Calculated properties

Compound  Space group  Functional  Volume [Å^3/atom]  experiment
orthorhombic CuDyS$_{2}$  No. 62  r²SCANh  21  volume = 20.95 Å³/atom (diffraction)
tetragonal Hg$_{2}$GeTe$_{4}$  No. 82  r²SCAN+rVV10  33  -
MgThSnBr8  I-4  optB86b-vdW  31  -
monoclinic diantimony trioxide  No. 15  DFT (r2SCAN)  17  Sb2O3 (Fd-3m): volume = 17.10 Å³/atom (diffraction)
trigonal Bi$_{2}$Ca$_{2}$TeCl$_{5}$  No. 164  r²SCAN+rVV10  30  -
BaSm$_2$CoO$_5$  Immm, #71  DFT (PBE)  15  volume = 14.54 Å³/atom (diffraction)
orthorhombic Be$_{2}$ZnSe$_{3}$  No. 36  r²SCAN+rVV10  19  -
Sillén-type BaBiO2Br  Cmcm  r²SCANh  23  -
hexagonal AlPt$_{2}$Ca  No. 194  DFT (r2SCAN)  19  -
orthorhombic SnPdNiLu$_{6}$  No. 71  DFT (r2SCAN)  24  -
BaCo2O3  Cmc21  r²SCAN+U+rVV10  15  -
RePN4  I-4  r²SCAN+rVV10  18  -